ScGa3O6 (R3); MACE-MPA-0+D3(BJ) (machine-learned potential); c44: 71.44 GPa
SbGaAs2 (R3m); SevenNet-0+D3(BJ) (machine-learned potential) (remark: doubtful: the cell is unstable against strain in DFT); c44: 2.18 GPa
CuAl2 (Fm-3m), at the lattice parameters of AuAl2; DFT (PBE); c44: 44.80 GPa; Hill-averaged Poisson ratio: 0.180; longitudinal sound velocity v_l (polycrystalline): 5.157 km s⁻¹; v_t (polycrystal): 3.222 km s⁻¹; Debye temperature (elastic): 398.7 K; vs experiment: unstrained CuAl2 (I4/mcm): Poisson's ratio 0.34 (4.2 K, ultrasonic pulse-echo), Debye temperature 402 K (single crystal, from elastic constants, pulse-echo-overlap elastic constants at 4.2 K)
Pd (Fm-3m); DFT (PBE); c44: 64.92 GPa; Hill-averaged Poisson ratio: 0.380; longitudinal sound velocity v_l (polycrystalline): 4.436 km s⁻¹; v_t (polycrystal): 1.952 km s⁻¹; Debye temperature (elastic): 264.1 K; vs experiment: C44 71.37 GPa (single crystal, 293 K, ultrasonic), Poisson's ratio 0.38, longitudinal speed of sound 4.68 km/s (polycrystal), transverse speed of sound 1932 m/s (polycrystal, 293 K), Debye temperature 275 K (from elastic constants, elastic constants extrapolated to 0 K)
TaGe2Sb (R3m); PET-OMat-S (machine-learned potential) (remark: doubtful: it relaxed to a cell whose proportions differ from the given one's by over 8%); c44: 31.54 GPa; Hill-averaged Poisson ratio: 0.343; longitudinal sound velocity v_l (polycrystalline): 3.245 km s⁻¹; v_t (polycrystal): 1.588 km s⁻¹; Debye temperature (elastic): 191.8 K
Ba3SeTe2 (P-6m2); MACE-MPA-0 (machine-learned potential); c44: 18.69 GPa
NbMoNi6 (P-6m2); SevenNet-0 (machine-learned potential); c44: 47.99 GPa; Hill-averaged Poisson ratio: 0.377; longitudinal sound velocity v_l (polycrystalline): 5.540 km s⁻¹; v_t (polycrystal): 2.464 km s⁻¹; Debye temperature (elastic): 360.7 K
Li2TaAsO6 (P4/m); MACE-MPA-0 (machine-learned potential); c44: 86.17 GPa; Hill-averaged Poisson ratio: 0.215; longitudinal sound velocity v_l (polycrystalline): 7.193 km s⁻¹; v_t (polycrystal): 4.334 km s⁻¹; Debye temperature (elastic): 648.9 K
Rb4Br3Cl (Pm-3m); DFT (PBE); c44: 4.40 GPa
Sb2O3 (P-3m1); AM05 (remark: doubtful: the cell is unstable against strain in DFT); c44: 57.81 GPa; Hill-averaged Poisson ratio: 0.364; longitudinal sound velocity v_l (polycrystalline): 5.132 km s⁻¹; v_t (polycrystal): 2.374 km s⁻¹; Debye temperature (elastic): 328.2 K
TiWZrC2 (R3m); PET-OMat-S (machine-learned potential); c44: 103.7 GPa; Hill-averaged Poisson ratio: 0.264; longitudinal sound velocity v_l (polycrystalline): 6.392 km s⁻¹; v_t (polycrystal): 3.618 km s⁻¹; Debye temperature (elastic): 510.8 K
Ba2ScTaO6 (P4/mmm); PET-OMat-S (machine-learned potential); c44: 87.29 GPa; Hill-averaged Poisson ratio: 0.236; longitudinal sound velocity v_l (polycrystalline): 6.179 km s⁻¹; v_t (polycrystal): 3.634 km s⁻¹; Debye temperature (elastic): 492.6 K
TaSi5C6 (P3m1); PET-OMat-S (machine-learned potential); c44: 88.89 GPa
B4P2AsSb (R3m); PET-OMat-S (machine-learned potential); c44: 103.9 GPa; Hill-averaged Poisson ratio: 0.165; empirical Vickers hardness estimate: 16.90 GPa; longitudinal sound velocity v_l (polycrystalline): 7.864 km s⁻¹; v_t (polycrystal): 4.984 km s⁻¹; Debye temperature (elastic): 678.6 K
Ti3Fe3Sn2 (P-6m2); MACE-MPA-0 (machine-learned potential); c44: 13.25 GPa; Hill-averaged Poisson ratio: 0.376; longitudinal sound velocity v_l (polycrystalline): 4.204 km s⁻¹; v_t (polycrystal): 1.875 km s⁻¹; Debye temperature (elastic): 248.9 K
SnSi5C6 (R3); MACE-MPA-0 (machine-learned potential); c44: 107.4 GPa; Hill-averaged Poisson ratio: 0.217; empirical Vickers hardness estimate: 20.16 GPa; longitudinal sound velocity v_l (polycrystalline): 9.593 km s⁻¹; v_t (polycrystal): 5.770 km s⁻¹; Debye temperature (elastic): 843.5 K
Al3P2As (P3m1); SevenNet-l3i5 (machine-learned potential); c44: 32.71 GPa; Hill-averaged Poisson ratio: 0.297; empirical Vickers hardness estimate: 5.722 GPa; longitudinal sound velocity v_l (polycrystalline): 6.853 km s⁻¹; v_t (polycrystal): 3.684 km s⁻¹; Debye temperature (elastic): 439.8 K
Sn3Pb3Si2 (P3m1); PET-MAD-S 1.6 (machine-learned potential); c44: 17.46 GPa
Sn2SSe (P4/mmm); DFT (PBEsol); c44: 18.57 GPa
Ba (Im-3m); SCAN; c44: 9.28 GPa; Hill-averaged Poisson ratio: 0.218; longitudinal sound velocity v_l (polycrystalline): 2.147 km s⁻¹; v_t (polycrystal): 1.290 km s⁻¹; Debye temperature (elastic): 105.8 K; vs experiment: C44 10 GPa (bcc), Poisson's ratio 0.28 (A2, 298 K), longitudinal speed of sound 2080 m/s (bcc, 293 K), transverse speed of sound 1.28 km/s, Debye temperature 110 K (compiled low-temperature limit)
Ga2AlN2Sb (P3m1); SevenNet-0 (machine-learned potential) (remark: doubtful: the cell is unstable against strain in DFT); c44: 5.54 GPa; Hill-averaged Poisson ratio: 0.351
MnVAs2 (P-3m1); PET-OMat-S (machine-learned potential); c44: 123.5 GPa; Hill-averaged Poisson ratio: 0.268; longitudinal sound velocity v_l (polycrystalline): 5.165 km s⁻¹; v_t (polycrystal): 2.908 km s⁻¹; Debye temperature (elastic): 383.4 K
TiRuPtAl (P4mm); SevenNet-l3i5 (machine-learned potential); c44: 74.50 GPa; Hill-averaged Poisson ratio: 0.400
Sc3In2N5 (I4/mmm); PET-OMat-S+D3(BJ) (machine-learned potential); c44: 124.3 GPa